At the PBEsol level, HKO2Se (space group P21/m) shows a static dielectric constant of 6.0.

According to HSE06, Fe2Ga2Ge (space group P-3m1) (remark: not the ground state) has a lowest optical phonon at the zone centre (negative if imaginary) of 60.65 cm⁻¹.

At the PET-OMAD-S (machine-learned potential) level, BiInTe2 (space group R-3m) (remark: without LO-TO splitting) shows a highest zone-center phonon of 108 cm-1.

At the MS-PBEl level, NbAu2 (space group P6/mmm) (at 8 GPa) shows a volume of 16.3 Å³/atom. As measured, NbAu2 (P6/mmm) at ambient pressure has a volume of 16.89 Å³/atom (diffraction).

According to optB86b-vdW, In7N3Sb4 (space group R3) (at 6 GPa) has a theoretical band gap of 0.00 eV.

At the LDA level, TeSeO4 (space group Pmc21) (remark: doubtful: it includes the strain energy of another functional's geometry) shows an energy of mixing from SeO2 and TeO2 in the Pmc21 structure of -10.23 meV/atom.

According to HSE06, ScGaN2 (space group P4mm) (on the lattice of ScAlN2) has a theoretical smallest direct gap of 1.411 eV.

According to r2SCAN, CsNaMg2As2 (space group P4mm) has a volume of 29.2 Å³/atom.

At the optPBE-vdW level, VReAs (space group P4/nmm) shows a density of states within about 0.4 eV of the Fermi level of 0.683 states/eV per atom.

According to vdW-DF2, Co6HfSc4Ti (space group I4/mmm) has a density of states within about 0.4 eV of the Fermi level of 0.628 states/eV per atom, a spin polarisation near the Fermi level of 21.43 % and a largest spin moment on one atom of 0.685 μB.

According to MACE-MPA-0 (machine-learned potential), TlV2 (space group I4/mmm) has a bulk modulus of 123 GPa.

At the HSE06 level, BaO6Sb2 (space group P4/mmm) (-2% biaxial strain in the (001) plane) (remark: doubtful) shows a theoretical smallest direct gap of 1.415 eV.